Sb2SSeTe [R3m] by PBE+D3(BJ) (remark: without LO-TO splitting) -> highest zone-center phonon frequency 212 cm⁻¹
magnesium iodide (MgI2) [R-3m], +1.5% (0001) biaxial strain by PBEsol+D3(BJ) (remark: without LO-TO splitting) -> highest zone-center phonon frequency 279 cm⁻¹
silver copper bromide AgCu2Br3 [I-4m2] by PET-OMat-S (machine-learned potential) (remark: without LO-TO splitting) -> highest zone-center phonon frequency 151 cm⁻¹
rock salt tantalum carbide by DFT (PBEsol) (remark: without LO-TO splitting) -> highest zone-center phonon frequency 563 cm⁻¹
kesterite-type CZTS by DFT (PBE) (remark: without LO-TO splitting) -> highest zone-center phonon frequency 321 cm⁻¹ [lab value: highest zone-centre phonon = 352 cm⁻¹ (single crystal, polarised Raman scattering)]
Ni3Si [Pm-3m], +2% biaxial strain in the (001) plane by PET-OMat-S (machine-learned potential) (remark: without LO-TO splitting) -> highest zone-center phonon frequency 314 cm⁻¹
rock-salt ScBi [Fm-3m], +1% uniaxial strain along [111], other dimensions held by DFT (PBE) (remark: without LO-TO splitting) -> highest zone-center phonon frequency 178 cm⁻¹
beta-tin telluride by DFT (PBEsol) (remark: without LO-TO splitting) -> highest zone-center phonon frequency 37 cm⁻¹ [lab value: zone-centre TO phonon = 3.2 meV (rock salt, 4 K)]
SnBiSbTe4, 2D slab by DFT (PBEsol) (remark: without LO-TO splitting) -> highest zone-center phonon frequency 165 cm⁻¹
B1 strontium telluride, uniaxial strain ε = -1% along [111] by DFT (PBE) (remark: without LO-TO splitting) -> highest zone-center phonon frequency 112 cm⁻¹
indium monoselenide (InSe) [Pnnm] by DFT (PBEsol) (remark: without LO-TO splitting) -> highest zone-center phonon frequency 223 cm⁻¹ [lab value: InSe (gamma (layered), R3m): highest zone-centre phonon = 227 cm⁻¹ (Raman)]
strontium aluminum titanium oxide SrAl2TiO6 [P4/mmm] by MACE-MPA-0 (machine-learned potential) (remark: without LO-TO splitting) -> highest zone-center phonon frequency 875 cm⁻¹
niobium molybdenum sulfide NbMoS4 [Cm] by rVV10 (remark: without LO-TO splitting) -> highest zone-center phonon frequency 377 cm⁻¹
BaSnPCl [R3m] by DFT (PBEsol) (remark: without LO-TO splitting) -> highest zone-center phonon frequency 249 cm⁻¹
ZrNbCN [P4/mmm], uniaxial strain ε = -1% along [001] by CHGNet 0.3.0 (machine-learned potential) (remark: without LO-TO splitting) -> highest zone-center phonon frequency 474 cm⁻¹
CoIr3Si4 [Pm] by MACE-MPA-0 (machine-learned potential) (remark: without LO-TO splitting) -> highest zone-center phonon frequency 448 cm⁻¹
H2CdTiO4 [Pm] by MACE-MPA-0 (machine-learned potential) (remark: without LO-TO splitting) -> highest zone-center phonon frequency 3236 cm⁻¹
layered alpha-lithium aluminate, -0.5% (0001) biaxial strain by DFT (PBEsol) (remark: without LO-TO splitting) -> highest zone-center phonon frequency 721 cm⁻¹
Ni2Co5Pt3 intermetallic [P3m1] by PET-OMat-S (machine-learned potential) (remark: without LO-TO splitting) -> highest zone-center phonon frequency 291 cm⁻¹
CsHgAs3O6 [R3] by MACE-MPA-0 (machine-learned potential) (remark: without LO-TO splitting) -> highest zone-center phonon frequency 744 cm⁻¹
TaSi3CGe3 [Cm] by PET-MAD-S 1.6 (machine-learned potential) (remark: without LO-TO splitting) -> highest zone-center phonon frequency 690 cm⁻¹
Na6SiSe [P-6m2] by MACE-MPA-0 (machine-learned potential) (remark: without LO-TO splitting) -> highest zone-center phonon frequency 244 cm⁻¹
rubidium sodium sulfide RbNa5S6 [Amm2] by PET-MAD-S 1.6 (machine-learned potential) (remark: without LO-TO splitting) -> highest zone-center phonon frequency 495 cm⁻¹
SnGe6Pb [P3m1] by PET-OMat-S (machine-learned potential) (remark: without LO-TO splitting) -> highest zone-center phonon frequency 268 cm⁻¹